Relaxed structures from a DFT study of Mo on C's site in Si2CN4 (Aea2)

They can include metastable forms and reference structures, such as a clean host or a free molecule. Learned potentials proposed many of the starting structures, and made any amorphous part.

A periodic cell (C11MoN48Si24, net moment 2 μB), relaxed in DD-RSH-CAM with forces of up to 0.25 eV/Å left:
84
Lattice="10.9346 0 0 5.4673 -6.963 -7.2743 5.4673 6.963 -7.2743" pbc="T T T"
C 16.426 -0.008 -14.346
Mo 10.15 0.087 -13.472
N 19.388 -1.212 -12.05
N 13.898 -1.133 -11.876
C 13.68 0.039 -11.934
C 19.125 -0.049 -11.936
N 19.061 1.147 -11.933
N 13.467 1.211 -11.944
Si 13.163 -4.152 -9.693
Si 7.668 -4.133 -9.655
Si 10.429 -2.832 -9.699
Si 15.868 -2.815 -9.695
Si 11.448 2.836 -9.715
Si 16.945 2.796 -9.682
Si 14.203 4.13 -9.682
Si 8.717 4.164 -9.68
C 10.935 0.003 -9.557
N 10.766 -1.179 -9.549
N 16.163 -1.168 -9.503
C 16.416 -0.009 -9.496
N 11.093 1.185 -9.546
N 16.682 1.15 -9.458
N 11.659 -3.766 -8.929
N 17.122 -3.682 -8.917
N 8.929 -3.194 -8.935
N 14.383 -3.217 -8.923
N 7.5 3.211 -8.928
N 12.943 3.205 -8.943
N 15.682 3.676 -8.929
N 10.221 3.764 -8.933
Si 11.492 -4.159 -7.264
Si 8.789 -2.789 -7.269
Si 14.182 -2.794 -7.27
Si 7.7 2.811 -7.267
Si 13.079 2.772 -7.289
Si 10.395 4.148 -7.267
Si 5.992 -3.96 -7.228
Si 15.866 3.988 -7.244
N 13.594 -1.232 -7.103
N 8.53 -1.141 -7.071
C 8.346 0.034 -7.097
C 13.493 -0.048 -7.132
N 13.36 1.13 -7.124
N 8.185 1.211 -7.087
N 10.791 5.777 -7.056
N 11.142 -5.794 -7.038
N 5.265 5.567 -6.888
N 5.492 -5.485 -6.836
N 13.012 -3.82 -6.506
N 7.522 -3.64 -6.497
N 10.275 -3.212 -6.499
N 15.715 -2.929 -6.511
N 6.177 3.034 -6.512
N 11.604 3.188 -6.5
N 14.349 3.59 -6.495
N 8.886 3.809 -6.507
Si 7.664 -4.105 -4.857
Si 14.211 4.026 -4.861
Si 13.149 -4.139 -4.837
Si 10.422 -2.834 -4.829
Si 4.921 -2.742 -4.815
Si 6.035 2.79 -4.828
Si 11.447 2.802 -4.831
Si 8.735 4.186 -4.839
N 10.81 -1.205 -4.593
C 10.958 -0.022 -4.621
N 11.109 1.161 -4.611
C 5.473 0.016 -4.482
N 5.747 1.17 -4.496
N 5.198 -1.138 -4.403
N 11.643 -3.814 -4.085
N 6.16 -3.712 -4.097
N 3.428 -3.211 -4.073
N 8.913 -3.198 -4.078
N 7.515 3.238 -4.075
N 12.953 3.195 -4.06
N 4.773 3.717 -4.085
N 10.233 3.764 -4.085
N 2.893 -1.165 -2.199
N 8.414 -1.187 -2.178
C 2.706 0.012 -2.192
C 8.229 -0.01 -2.226
N 2.53 1.191 -2.158
N 8.037 1.167 -2.232

A periodic cell (C11MoN48Si24, charge -2), relaxed in DD-RSH-CAM with forces of up to 0.11 eV/Å left:
84
Lattice="10.9346 0 0 5.4673 -6.963 -7.2743 5.4673 6.963 -7.2743" pbc="T T T"
Mo 20.608 -0.009 -14.429
C 16.391 0.029 -14.344
C 19.487 -0.006 -12.496
N 19.282 -1.172 -11.969
N 19.061 1.123 -12.028
N 13.877 -1.127 -11.878
C 13.709 0.055 -11.882
N 13.564 1.242 -11.835
Si 13.157 -4.253 -9.674
Si 7.684 -4.117 -9.682
Si 10.425 -2.803 -9.691
Si 15.863 -2.83 -9.676
Si 16.977 2.766 -9.697
Si 11.48 2.858 -9.679
Si 8.724 4.147 -9.688
Si 14.263 4.276 -9.579
N 16.107 -1.178 -9.454
N 10.736 -1.145 -9.45
C 10.95 0.028 -9.492
C 16.43 -0.033 -9.477
N 11.18 1.2 -9.478
N 16.731 1.116 -9.438
N 11.649 -3.744 -8.922
N 17.135 -3.698 -8.912
N 14.385 -3.262 -8.912
N 8.93 -3.207 -8.907
N 7.522 3.197 -8.911
N 12.963 3.3 -8.918
N 15.729 3.641 -8.922
N 10.229 3.774 -8.915
Si 11.477 -4.118 -7.257
Si 14.193 -2.81 -7.267
Si 13.12 2.822 -7.27
Si 5.953 -4.075 -7.24
Si 8.741 -2.83 -7.242
C 13.56 -0.013 -7.158
N 13.333 1.153 -7.162
Si 7.71 2.796 -7.249
Si 15.909 4 -7.242
Si 10.398 4.173 -7.25
N 13.761 -1.184 -7.127
C 8.286 -0.004 -7.073
N 8.205 1.183 -7.078
N 10.734 5.815 -7.063
N 11.1 -5.758 -7.043
N 16.21 -5.599 -7.045
N 8.381 -1.192 -7.026
N 5.315 5.585 -6.872
N 7.498 -3.753 -6.479
N 12.972 -3.74 -6.51
N 10.24 -3.194 -6.469
N 15.721 -3.024 -6.491
N 6.198 3.027 -6.492
N 11.63 3.236 -6.493
N 14.403 3.589 -6.482
N 8.896 3.795 -6.485
Si 13.2 -4.264 -4.864
Si 14.217 4.199 -4.867
Si 7.695 -4.08 -4.794
Si 4.921 -2.78 -4.804
Si 10.442 -2.811 -4.796
Si 6.014 2.804 -4.806
Si 11.486 2.848 -4.824
Si 8.725 4.172 -4.812
N 10.852 -1.174 -4.597
C 10.986 0.012 -4.628
N 11.135 1.194 -4.63
C 5.451 0.009 -4.518
N 5.617 1.183 -4.548
N 5.261 -1.167 -4.448
N 11.66 -3.815 -4.089
N 6.172 -3.729 -4.07
N 3.427 -3.209 -4.069
N 7.513 3.213 -4.06
N 12.988 3.212 -4.072
N 4.785 3.765 -4.072
N 10.239 3.773 -4.073
N 8.899 -3.068 -4.025
N 7.901 1.043 -2.371
N 2.91 -1.167 -2.197
C 2.713 0.009 -2.2
N 2.519 1.187 -2.172
N 8.767 -1.08 -1.622
C 8.511 0.227 -1.6

A periodic cell (C11MoN48Si24, charge -3, net moment 1 μB), relaxed in DD-RSH-CAM with forces of up to 0.21 eV/Å left:
84
Lattice="10.9346 0 0 5.4673 -6.963 -7.2743 5.4673 6.963 -7.2743" pbc="T T T"
Mo 12.129 -0.059 -14.331
C 16.421 -0.021 -14.342
C 13.351 -0.003 -12.519
N 13.787 -1.105 -11.955
N 13.519 1.174 -11.954
N 19.335 -1.185 -11.918
C 19.154 -0.005 -11.924
N 18.96 1.173 -11.882
Si 13.153 -4.157 -9.7
Si 10.415 -2.84 -9.7
Si 15.842 -2.787 -9.711
Si 11.433 2.823 -9.709
Si 16.942 2.804 -9.694
Si 14.191 4.104 -9.69
Si 7.668 -4.224 -9.643
Si 8.683 4.291 -9.63
N 10.782 -1.193 -9.511
N 16.069 -1.137 -9.451
C 10.954 -0.012 -9.522
C 16.367 0.009 -9.512
N 11.109 1.169 -9.473
N 16.689 1.152 -9.508
N 11.65 -3.778 -8.924
N 17.113 -3.618 -8.944
N 8.921 -3.192 -8.942
N 14.363 -3.223 -8.918
N 7.482 3.203 -8.929
N 12.928 3.214 -8.923
N 15.656 3.637 -8.926
N 10.212 3.751 -8.932
Si 11.481 -4.169 -7.256
Si 5.993 -3.994 -7.269
Si 8.767 -2.81 -7.281
Si 14.181 -2.807 -7.262
Si 7.674 2.795 -7.276
Si 13.103 2.824 -7.26
Si 10.367 4.135 -7.273
Si 15.915 3.999 -7.25
N 13.694 -1.19 -7.102
N 8.565 -1.148 -7.08
C 8.358 0.019 -7.125
C 13.57 -0.007 -7.106
N 8.182 1.192 -7.132
N 13.43 1.174 -7.071
N 11.165 -5.81 -7.043
N 5.629 -5.583 -7.034
N 5.615 5.491 -7.043
N 10.784 5.765 -7.049
N 12.982 -3.781 -6.492
N 7.49 -3.594 -6.499
N 10.254 -3.229 -6.502
N 15.689 -3.034 -6.497
N 6.137 2.922 -6.501
N 11.607 3.202 -6.497
N 14.364 3.705 -6.498
N 8.873 3.76 -6.519
Si 7.664 -4.208 -4.875
Si 8.669 4.281 -4.863
Si 13.152 -4.134 -4.812
Si 4.911 -2.791 -4.807
Si 10.386 -2.83 -4.834
Si 6.019 2.766 -4.805
Si 11.44 2.844 -4.817
Si 14.194 4.112 -4.835
N 10.744 -1.176 -4.644
C 10.919 0.005 -4.642
N 11.078 1.187 -4.621
N 5.29 -1.168 -4.546
C 5.477 0 -4.483
N 5.696 1.166 -4.383
N 6.146 -3.751 -4.089
N 11.629 -3.762 -4.084
N 8.882 -3.191 -4.087
N 7.511 3.206 -4.078
N 12.954 3.194 -4.065
N 4.773 3.74 -4.092
N 10.202 3.8 -4.1
N 3.405 -3.16 -4.05
N 8.434 -1.196 -2.169
C 8.238 -0.02 -2.206
N 8.033 1.155 -2.218
N 2.954 -1.1 -2.077
N 2.545 1.168 -2.125
C 2.403 -0.017 -1.587

A periodic cell (C11MoN48Si24, charge -4), relaxed in DD-RSH-CAM:
84
Lattice="10.9346 0 0 5.4673 -6.963 -7.2743 5.4673 6.963 -7.2743" pbc="T T T"
C 16.382 0.005 -14.285
C 13.568 -0.013 -11.951
C 19.199 0.021 -11.952
N 13.753 -1.19 -11.903
N 19.382 -1.157 -11.947
N 13.382 1.165 -11.948
N 19.015 1.199 -11.906
Si 13.199 -4.324 -9.66
Si 7.669 -4.148 -9.687
Si 10.442 -2.853 -9.67
Si 15.818 -2.76 -9.711
Si 16.948 2.768 -9.711
Si 11.39 2.861 -9.67
Si 14.162 4.157 -9.687
Si 8.633 4.332 -9.66
C 16.384 0.004 -9.55
N 10.806 -1.185 -9.481
N 15.881 -1.072 -9.534
C 10.916 0.004 -9.498
N 16.887 1.081 -9.532
N 11.025 1.194 -9.479
N 11.663 -3.803 -8.906
N 17.175 -3.429 -8.948
N 8.942 -3.184 -8.911
N 14.361 -3.223 -8.92
N 7.471 3.232 -8.92
N 12.89 3.193 -8.911
N 15.591 3.436 -8.948
N 10.169 3.812 -8.907
N 16.482 -5.596 -7.472
N 16.286 5.601 -7.473
Si 5.981 -4.008 -7.348
Si 14.178 -2.83 -7.271
Si 7.654 2.838 -7.271
Si 15.852 4.014 -7.348
Si 11.447 -4.13 -7.226
Si 8.761 -2.8 -7.247
Si 13.07 2.809 -7.248
Si 10.384 4.139 -7.226
N 8.393 -1.151 -7.066
N 13.758 -1.2 -7.064
C 8.24 0.028 -7.078
C 13.593 -0.021 -7.078
N 8.077 1.208 -7.07
N 13.434 1.158 -7.072
N 11.071 -5.775 -6.967
N 10.758 5.784 -6.968
N 12.97 -3.775 -6.49
N 7.483 -3.7 -6.507
N 10.26 -3.125 -6.458
N 15.687 -3.109 -6.493
N 6.145 3.113 -6.493
N 11.572 3.134 -6.458
N 14.349 3.706 -6.506
N 8.862 3.783 -6.49
Si 7.633 -4.123 -4.85
Si 13.135 -4.121 -4.817
Si 4.899 -2.794 -4.816
Si 5.998 2.801 -4.815
Si 8.697 4.13 -4.816
Si 14.198 4.131 -4.849
Si 10.404 -2.672 -4.728
Si 11.428 2.68 -4.728
N 5.297 -1.174 -4.588
C 5.449 0.004 -4.58
N 5.602 1.183 -4.576
N 10.73 -1.152 -4.253
N 11.101 1.159 -4.253
N 6.119 -3.762 -4.075
N 11.619 -3.798 -4.093
N 3.401 -3.153 -4.057
N 8.867 -3.237 -4.087
N 7.497 3.161 -4.057
N 12.964 3.247 -4.087
N 4.778 3.771 -4.076
N 10.213 3.806 -4.093
C 10.917 0.003 -3.661
N 8.375 -1.216 -2.2
N 2.821 -1.056 -2.227
N 8.08 1.066 -2.228
N 2.524 1.225 -2.202
C 2.074 0.008 -2.091
C 8.825 0.001 -2.09
Mo 10.917 0.004 -1.32

A periodic cell (C11MoN48Si24, charge -1, net moment 1 μB), relaxed in HSE06 with forces of up to 0.12 eV/Å left:
84
Lattice="10.9346 0 0 5.4673 -6.963 -7.2743 5.4673 6.963 -7.2743" pbc="T T T"
C 16.36 0.018 -14.337
Mo 10.429 -0.085 -13.193
C 19.493 0.173 -12.343
N 19.811 -1.077 -11.996
C 13.702 0.053 -11.87
N 13.548 1.242 -11.853
N 13.852 -1.139 -11.828
N 18.664 1.012 -11.848
Si 13.149 -4.159 -9.694
Si 7.673 -4.118 -9.695
Si 10.421 -2.847 -9.704
Si 15.874 -2.84 -9.674
Si 11.42 2.825 -9.715
Si 16.912 2.776 -9.709
Si 8.683 4.128 -9.723
Si 14.172 4.121 -9.688
N 10.826 -1.212 -9.465
C 10.927 -0.018 -9.52
C 16.432 -0.036 -9.451
N 11.034 1.178 -9.548
N 16.251 -1.22 -9.423
N 16.599 1.146 -9.407
N 15.645 3.65 -8.954
N 11.638 -3.796 -8.94
N 17.094 -3.802 -8.917
N 8.91 -3.178 -8.933
N 14.358 -3.197 -8.936
N 7.469 3.196 -8.937
N 12.923 3.174 -8.947
N 10.195 3.774 -8.946
Si 11.469 -4.144 -7.265
Si 8.777 -2.769 -7.27
Si 14.168 -2.821 -7.264
Si 7.659 2.839 -7.269
Si 13.071 2.795 -7.27
Si 15.824 4.024 -7.284
Si 10.365 4.166 -7.277
Si 6.005 -4.053 -7.206
N 8.457 -1.127 -7.062
C 13.515 -0.039 -7.079
C 8.304 0.059 -7.069
N 13.35 1.146 -7.065
N 16.22 5.626 -7.098
N 11.002 -5.754 -7.042
N 13.652 -1.227 -7.048
N 8.171 1.248 -7.025
N 10.772 5.787 -7.045
N 5.648 -5.575 -6.616
N 12.991 -3.842 -6.527
N 7.537 -3.662 -6.506
N 10.28 -3.14 -6.512
N 15.712 -3.008 -6.537
N 6.128 3.061 -6.522
N 11.572 3.196 -6.515
N 14.321 3.666 -6.501
N 8.846 3.851 -6.516
Si 13.097 -4.288 -4.853
Si 7.666 -4.094 -4.854
Si 14.252 4.205 -4.854
Si 4.879 -2.814 -4.835
Si 10.413 -2.789 -4.828
Si 6.015 2.766 -4.837
Si 11.471 2.867 -4.83
Si 8.72 4.184 -4.832
N 10.775 -1.149 -4.576
C 10.973 0.035 -4.589
N 11.175 1.218 -4.557
N 5.146 -1.187 -4.453
C 5.45 -0.031 -4.521
N 5.756 1.126 -4.526
N 11.605 -3.783 -4.094
N 6.15 -3.735 -4.1
N 3.396 -3.297 -4.098
N 8.88 -3.134 -4.097
N 7.515 3.199 -4.091
N 12.96 3.319 -4.074
N 4.782 3.683 -4.076
N 10.225 3.788 -4.082
N 2.858 -1.187 -2.256
C 2.721 0.006 -2.275
N 2.601 1.201 -2.27
C 8.212 -0.019 -2.184
N 8.059 1.171 -2.193
N 8.355 -1.208 -2.134

A periodic cell (C11MoN48Si24, charge -1, net moment 1 μB), relaxed in DD-RSH-CAM with forces of up to 0.12 eV/Å left:
84
Lattice="10.9346 0 0 5.4673 -6.963 -7.2743 5.4673 6.963 -7.2743" pbc="T T T"
C 16.369 0.014 -14.354
Mo 10.404 -0.075 -13.245
C 19.493 0.18 -12.346
N 19.799 -1.076 -12.034
N 13.874 -1.134 -11.86
C 13.696 0.048 -11.894
N 18.682 1.031 -11.864
N 13.511 1.225 -11.88
Si 13.153 -4.161 -9.681
Si 7.675 -4.118 -9.679
Si 10.425 -2.844 -9.691
Si 15.877 -2.837 -9.665
Si 11.421 2.828 -9.704
Si 16.913 2.775 -9.699
Si 8.681 4.134 -9.706
Si 14.175 4.118 -9.677
N 11.061 1.173 -9.571
N 10.801 -1.199 -9.484
C 10.927 -0.014 -9.536
C 16.424 -0.033 -9.474
N 16.218 -1.206 -9.448
N 16.616 1.138 -9.435
N 11.651 -3.777 -8.922
N 17.109 -3.766 -8.894
N 8.923 -3.197 -8.916
N 14.373 -3.22 -8.917
N 7.462 3.209 -8.921
N 12.914 3.197 -8.927
N 15.638 3.627 -8.938
N 10.186 3.755 -8.928
Si 11.47 -4.144 -7.253
Si 8.777 -2.773 -7.259
Si 14.171 -2.816 -7.255
Si 7.66 2.832 -7.258
Si 13.07 2.792 -7.258
Si 15.821 4 -7.273
Si 10.369 4.162 -7.266
Si 6.004 -4.044 -7.19
N 11.036 -5.767 -7.062
N 13.683 -1.212 -7.081
N 8.481 -1.124 -7.089
C 13.517 -0.035 -7.106
C 8.298 0.05 -7.089
N 13.326 1.138 -7.096
N 16.196 5.599 -7.093
N 10.757 5.793 -7.069
N 8.135 1.228 -7.046
N 5.649 -5.573 -6.639
N 12.982 -3.813 -6.509
N 7.528 -3.639 -6.484
N 10.267 -3.166 -6.493
N 15.703 -3.018 -6.513
N 6.14 3.075 -6.502
N 11.583 3.213 -6.495
N 14.331 3.632 -6.481
N 8.861 3.821 -6.499
Si 13.105 -4.27 -4.841
Si 7.662 -4.095 -4.843
Si 4.879 -2.799 -4.82
Si 10.412 -2.795 -4.818
Si 6.02 2.77 -4.822
Si 11.476 2.86 -4.817
Si 8.725 4.179 -4.822
Si 14.255 4.199 -4.847
N 10.746 -1.143 -4.599
C 10.968 0.029 -4.609
N 11.193 1.201 -4.584
N 5.121 -1.162 -4.471
C 5.452 -0.019 -4.535
N 5.784 1.123 -4.545
N 11.616 -3.767 -4.077
N 6.154 -3.712 -4.082
N 3.403 -3.287 -4.078
N 8.89 -3.163 -4.078
N 7.51 3.218 -4.07
N 12.961 3.319 -4.057
N 4.781 3.677 -4.059
N 10.222 3.766 -4.064
N 2.87 -1.177 -2.251
C 2.713 0.007 -2.268
N 2.572 1.193 -2.264
N 8.379 -1.2 -2.162
C 8.213 -0.021 -2.205
N 8.037 1.16 -2.214

A periodic cell (C11MoN48Si24, charge -3, atomic moments summing to 0.7 μB), relaxed in r2SCAN:
84
Lattice="10.9346 0 0 5.4673 -6.963 -7.2743 5.4673 6.963 -7.2743" pbc="T T T"
C 16.387 0.03 -14.321
Mo 20.627 0.044 -14.309
C 19.431 -0.009 -12.491
N 19.232 -1.191 -11.912
C 13.646 -0.005 -11.896
N 19.016 1.101 -11.897
N 13.489 1.192 -11.882
N 13.812 -1.201 -11.839
Si 7.684 -4.11 -9.704
Si 10.437 -2.812 -9.725
Si 15.864 -2.813 -9.712
Si 11.465 2.848 -9.72
Si 16.97 2.793 -9.725
Si 8.729 4.154 -9.719
Si 14.207 4.221 -9.665
Si 13.177 -4.297 -9.648
N 16.128 -1.17 -9.472
C 10.908 0.024 -9.506
C 16.429 -0.007 -9.484
N 11.043 1.223 -9.489
N 10.786 -1.173 -9.445
N 16.699 1.16 -9.408
N 11.649 -3.759 -8.958
N 14.38 -3.203 -8.956
N 12.978 3.155 -8.975
N 15.717 3.669 -8.97
N 10.246 3.813 -8.951
N 17.139 -3.672 -8.949
N 8.934 -3.19 -8.95
N 7.531 3.196 -8.945
Si 11.511 -4.128 -7.292
Si 5.958 -4.007 -7.262
Si 8.77 -2.831 -7.278
Si 14.202 -2.804 -7.295
Si 7.699 2.806 -7.281
Si 13.118 2.812 -7.301
Si 15.897 4.03 -7.286
Si 10.397 4.173 -7.273
N 13.631 -1.223 -7.115
C 8.295 0.002 -7.085
C 13.507 -0.028 -7.108
N 8.22 1.204 -7.077
N 11.05 -5.737 -7.021
N 16.184 -5.467 -7.008
N 8.385 -1.199 -7.034
N 13.338 1.159 -7.045
N 5.368 5.613 -7.006
N 10.732 5.802 -7.01
N 7.526 -3.758 -6.528
N 13.021 -3.799 -6.54
N 10.284 -3.167 -6.522
N 15.76 -2.875 -6.534
N 6.178 3.018 -6.527
N 11.617 3.213 -6.529
N 14.385 3.632 -6.528
N 8.884 3.805 -6.518
Si 13.203 -4.285 -4.871
Si 7.68 -4.12 -4.85
Si 11.494 2.831 -4.853
Si 14.207 4.204 -4.888
Si 4.922 -2.757 -4.827
Si 10.438 -2.845 -4.832
Si 6.023 2.798 -4.829
Si 8.722 4.126 -4.829
N 10.829 -1.205 -4.584
C 10.956 -0.006 -4.621
N 11.095 1.194 -4.621
C 5.438 0.008 -4.457
N 5.585 1.198 -4.521
N 5.252 -1.176 -4.333
N 6.158 -3.752 -4.122
N 11.663 -3.824 -4.123
N 3.419 -3.189 -4.108
N 8.912 -3.177 -4.094
N 7.546 3.122 -4.079
N 13.012 3.155 -4.111
N 4.807 3.791 -4.117
N 10.26 3.786 -4.113
N 2.875 -1.177 -2.194
C 2.701 0.016 -2.182
N 8.34 -1.183 -2.122
N 2.533 1.209 -2.125
N 7.948 1.096 -2.044
C 8.499 0 -1.553

A periodic cell (C11MoN48Si24, charge -3, atomic moments summing to 0.7 μB), relaxed in r2SCAN with forces of up to 0.10 eV/Å left:
84
Lattice="10.9346 0 0 5.4673 -6.963 -7.2743 5.4673 6.963 -7.2743" pbc="T T T"
C 16.378 0.006 -14.32
N 13.775 -1.223 -11.914
C 13.641 -0.025 -11.931
C 19.163 0.007 -11.908
N 13.519 1.173 -11.869
N 18.861 1.17 -11.896
N 19.432 -1.16 -11.832
Si 13.13 -4.174 -9.698
Si 7.696 -4.031 -9.71
Si 10.433 -2.806 -9.705
Si 15.851 -2.812 -9.726
Si 11.504 2.83 -9.702
Si 16.936 2.804 -9.72
Si 8.692 4.008 -9.687
Si 14.245 4.128 -9.716
N 10.955 -1.204 -9.502
N 16.073 -1.159 -9.471
C 11.029 -0.002 -9.51
C 16.241 0.028 -9.534
N 11.119 1.199 -9.459
N 16.365 1.223 -9.541
N 17.119 -3.632 -8.953
N 14.351 -3.213 -8.954
N 8.911 -3.018 -8.951
N 7.559 2.877 -8.958
N 10.26 3.758 -8.953
N 15.756 3.799 -8.965
N 11.618 -3.805 -8.942
N 13.017 3.167 -8.946
Si 6.006 -4.204 -7.313
Si 11.456 -4.126 -7.254
Si 8.757 -2.798 -7.253
Si 14.228 -2.831 -7.278
Si 7.656 2.757 -7.252
Si 13.171 2.844 -7.257
Si 10.414 4.12 -7.275
Si 15.937 4.285 -7.296
N 5.563 -5.772 -7.062
N 11.077 -5.762 -6.989
N 13.829 -1.194 -7.046
C 13.689 0.005 -7.046
N 13.561 1.205 -7.009
N 10.754 5.772 -7.032
N 5.348 5.862 -7.046
N 8.318 -1.197 -6.946
C 8.172 -0.008 -6.882
N 7.986 1.176 -6.759
N 7.54 -3.791 -6.541
N 12.994 -3.786 -6.537
N 15.746 -3.154 -6.537
N 10.28 -3.121 -6.504
N 6.153 3.19 -6.533
N 11.646 3.178 -6.52
N 8.891 3.752 -6.547
N 14.397 3.823 -6.548
Si 7.704 -4.151 -4.875
Si 13.131 -4.15 -4.862
Si 4.951 -2.853 -4.855
Si 5.995 2.809 -4.87
Si 8.732 4.114 -4.87
Si 14.237 4.17 -4.875
Si 10.444 -2.666 -4.798
Si 11.474 2.742 -4.816
N 5.268 -1.21 -4.551
C 5.435 -0.016 -4.608
N 5.609 1.177 -4.619
N 10.683 -1.096 -4.469
N 11.074 1.183 -4.547
N 6.2 -3.774 -4.1
N 11.647 -3.76 -4.107
N 3.471 -3.29 -4.1
N 8.915 -3.204 -4.108
N 7.512 3.151 -4.101
N 12.984 3.293 -4.12
N 4.797 3.767 -4.095
N 10.245 3.808 -4.127
C 11.234 0 -3.978
N 2.515 -1.495 -2.16
N 8.317 -1.226 -2.171
C 8.186 -0.03 -2.196
Mo 12.426 -0.043 -2.184
N 7.998 1.161 -2.159
N 2.635 1.35 -2.156
C 0.295 0.009 -0.366
